Formula & Symmetry & System & Functional & Volume [Å³/atom] & lab value \\
\hline
RbO3I & R3m & - & PBEsol & 18 & RbO3I (Pm-3m): volume 18.47 Å³/atom (diffraction) \\
rock-salt ScN & Fm-3m & +1.5% biaxial strain in the (001) plane & PBEsol & 11 & unstrained ScN (Fm-3m): volume 10.94 Å³/atom (diffraction) \\